Simulation summary

Compound & Space group & System & Functional & Volume per atom [A^3/atom] & experimental value \\
\hline
tetragonal Zn2AuAl & P4/mmm & - & DFT (LDA) & 14.8 & - \\
hexagonal tungsten carbide & P63/mmc & - & DFT-r2SCAN & 10.5 & WC (P-6m2): volume 10.38 Å³/atom (300 K, diffraction) \\
cubic MnCo2Sn & Fm-3m & (111) biaxial strain, ε = +1.5% & DFT-r2SCAN & 13.5 & unstrained MnCo2Sn (Fm-3m): volume 13.57 Å³/atom (diffraction) \\
rhombohedral HfZrTa2N4 & R3m & - & DFT-r2SCAN & 11.2 & - \\